At the PBEsol+SOC level, CuNiRhTa (space group No. 119) shows a DOS within ~0.2 eV of EF of 0.458 states/eV per atom. At the WC level, GaPt₃ (space group No. 221) (cell parameters taken from Pt₃Pb) shows a lowest optical phonon frequency at Γ (imaginary shown as negative) of 22.42 cm⁻¹. At the vdW-DF level, AuLaSn (space group No. 186) ((0001) biaxial strain, ε = -1%) shows a mean atomic volume of 28 Å^3/atom. At the revTPSS level, Al₆CoPt₄Rh (space group No. 139) shows a DOS within ~0.4 eV of EF of 0.373 states/eV per atom. According to PBEsol, chalcopyrite Sb₂SiZn (remark: doubtful) has an ε∞ (isotropic average) of 17.09 and a n_avg (long-wavelength limit, mean over directions) of 4.134. According to PBEsol, Al₂Mn₃Nb (space group No. 123) has a mean atomic volume of 13 Å^3/atom. At the r2SCAN level, wolframite-type MgMoO₄ (space group No. 13) ((001) biaxial strain, ε = -2.4%) shows a mean atomic volume of 11 Å^3/atom. Experimentally, unstrained MgMoO4 (C2/m) has a volume of 13.23 Å³/atom (293 K, diffraction). At the PBEsol level, IrMgScSn (space group No. 216) (remark: without LO-TO splitting) shows a highest phonon wavenumber at q = 0 (without LO–TO splitting) of 304 cm⁻¹. According to PBEsol, PbSn₂Te₄Zn (space group No. 10) has a Debye temperature derived from elastic moduli of 184.7 K. According to HSE12s+SOC, CaCd₂Y (space group No. 225) has a DOS within ~0.2 eV of EF of 0.508 states/eV per atom and an average electron speed at the Fermi level of 6.971 10⁵ m/s. According to HSE06, BiInTe₃ (space group No. 11) has a theoretical band-gap energy of 0.8 eV. According to M11-L, AlAsO₆Sr₂ (space group No. 225) has a theoretical minimum direct band gap of 1.858 eV. According to r2SCAN, Hg₂Se₄TeZn₃ (space group No. 160) (pressure: 6 GPa) (remark: without LO-TO splitting) has a highest phonon wavenumber at q = 0 (without LO–TO splitting) of 260 cm⁻¹. According to rMS-RPBEl, IrInO4 (space group P21/c) has a DOS within ~0.4 eV of EF of 0.512 states/eV per atom. According to PET-OMAD-S (machine-learned potential), P₂ScZr (space group No. 166) has a K0 of 120 GPa. According to r2SCAN, orthorhombic Mo₂O₈Zr (ε_[001] = +1%, uniaxial) has a strain-induced change in total energy of 0.482 meV atom⁻¹ and a stress along the uniaxial loading direction (positive for tension) of 0.851 GPa.